Simulation summary

WC predicts that Zr2TiZn in P4_2/mmc (constrained to the Zr2TiAu lattice) has a calculated VBM–CBM gap of 0.0 eV. LDA gives CrRu2Si in R-3m a net magnetization of 0.0 Bohr magnetons per atom. PBEsol predicts that AgTlSTe in I2_12_12_1 has a volume of 29 A^3/atom. LDA gives Sc2CuSn in F-43m (remark: doubtful: it includes the strain energy of another functional's geometry) a formation energy per atom of -0.1 eV per atom. r²SCAN predicts that V2NSb in P6_3/mmc (constrained to the V2NAs lattice) has an average nearest-neighbor distance of 2.148 Å and an average nearest-neighbor distance at the 6-coordinate Sb site of 2.635 Å. r2SCAN+D3(BJ)-ATM+SOC gives In2Ga3N3As2 in R3m a formation energy per atom of -0.1 eV per atom. BEEF-vdW gives NaMgSb in F-43m an average electron effective mass of 0.09 m0. PBEsol predicts that Ag2Zn2In2TeSe5 in P1 has a Voigt–Reuss–Hill shear modulus of 17.65 GPa, a Hill-averaged Young's modulus of 47.79 GPa, a maximum zone-centre phonon frequency ω_max of the modelled cell of 225.8 cm^-1, a mixing energy relative to AgZnInTe3 and AgZnInSe3 in the Cm structure of 5.034 meV atom⁻¹, a Poisson's ratio (Hill) of 0.354 and a polycrystalline longitudinal sound velocity of 3.686 km s⁻¹. CHGNet 0.3.0+D3(BJ) (machine-learned potential) predicts that Na2AuCoO4 in Cm (under biaxial strain of +0.75% in the (100) plane) (remark: doubtful: it relaxed to a cell whose proportions differ from the given one's by over 8%) has a maximum zone-centre phonon frequency ω_max of the modelled cell of 541.8 cm^-1, a total energy per atom referenced to zero strain of 0.381 meV atom⁻¹ and an avg. in-plane stress (+ = tension) of 0.584 GPa. MS-PBEl gives HfV2Si6 in C222 an electronic density of states near the Fermi level (within about 0.2 eV) of 0.290 states/eV per atom. PBEsol predicts that TiPTe in Immm (remark: without LO-TO splitting) has an ω_max(Γ) of 338 cm^-1. PET-OMat-S (machine-learned potential) gives BeZn3S4 in R3m a volume of 19 A^3/atom. r²SCAN gives Al3AsSb2 in Imm2 a mass density of 4.076 g/cm³, an average nearest-neighbor distance of 2.538 Å, an a-axis length of 4.252 Å, a lattice parameter b of 12.75 Å, a unit-cell edge length c of 6.003 Å and an average nearest-neighbor distance at the 4-coordinate Al site of 2.604 Å. SG4 gives lead hafnium oxide in R3c a volume of 14 A^3/atom. When PbHfO3 (Pbam) is measured, the volume is 14.12 Å³/atom (diffraction). HSE06+D3(BJ) gives Al3VO4Cl4 in Fmm2 (on the lattice of Sc3VO4Cl4) (remark: without LO-TO splitting) an ω_max(Γ) of 622 cm^-1. HSE06 predicts that Lu2C3N6 in R-3c (constrained to the Sc2C3N6 lattice) has a calculated smallest direct gap of 5.452 eV. r²SCAN predicts that ordered CdBeS1.5Se0.5 in R3m (remark: without LO-TO splitting) has an ω_max(Γ) of 614 cm^-1. mTASK gives NaZn2GaO4 in I-42m (+2% (110) biaxial strain, out-of-plane dimension fixed) a calculated smallest direct gap of 3.309 eV. SevenNet-l3i5 (machine-learned potential) gives lithium indium disulfide in I4_1/amd a formation energy per atom of -0.9 eV per atom. PET-OMAD-S (machine-learned potential) gives ordered In0.5Al0.5N in P3m1 (P = 7.5 GPa) a volume of 12 A^3/atom. PBEsol predicts that BaAu2Sn2 in I4/mmm (sheared by +4.5% between the [110] and [001] axes) (remark: without LO-TO splitting) has an ω_max(Γ) of 143 cm^-1. HSE06 predicts that RbZn4P2Bi in R-3m has a calculated VBM–CBM gap of 0.0 eV. r²SCAN predicts that Cu2CdSiSSe3 in Cm (+1.6% uniaxial strain along [100]) has a lowest optical-branch frequency at the BZ center (negative for an imaginary mode) of 49.17 cm^-1. PBEsol+U gives ordered Zn2Si0.5Ge0.5O4 in F-43m (remark: doubtful) a hole effective mass m_h* harmonically averaged over directions of 1.262 m0. PBEsol predicts that Ti6VMoC4 in R3m has an electronic density of states near the Fermi level (within about 0.4 eV) of 0.748 states/eV per atom, a Voigt–Reuss–Hill shear modulus of 52.02 GPa, a Hill-averaged Young's modulus of 141.5 GPa, an elastic constant C11 of 299.6 GPa, an elastic constant C12 of 130.2 GPa and an elastic constant C13 of 89.55 GPa. GW (G₀W₀@r2SCAN) gives lead metaantimonate in C2/m a calculated smallest direct gap of 4.294 eV. HSE06 gives ordered Cd0.8Hg0.2Se in R3m (P = 8 GPa) an a-axis length of 4.181 Å, a unit-cell edge length c of 51.10 Å, a mass density of 6.729 g/cm³, an average nearest-neighbor distance of 2.557 Å, a shortest Cd–neighbor distance in the first coordination shell of 2.554 Å and a longest Cd–X distance (X = first-shell neighbor) of 2.559 Å. HSE06 gives Ti3W3Al2C4 in P3m1 a calculated VBM–CBM gap of 0.0 eV. HSE06 predicts that PbSn2ZnSe4 in Cm has a hole effective mass m_h* harmonically averaged over directions of 0.405 m0 and a maximum zone-centre phonon frequency ω_max of the modelled cell of 216.8 cm^-1. r²SCAN gives chalcopyrite zinc tin diphosphide (uniaxial [001] strain of +1.6%) a total energy per atom referenced to zero strain of 1.454 meV atom⁻¹ and a uniaxial stress (tension positive) of 1.304 GPa. r²SCAN predicts that NbMoSi4 in C2/m (at 6 GPa) has an electronic density of states near the Fermi level (within about 0.2 eV) of 0.259 states/eV per atom. r2SCAN+D3(BJ)-ATM gives ordered HgSn0.5Si0.5As2 in I-4 a calculated VBM–CBM gap of 0.0 eV.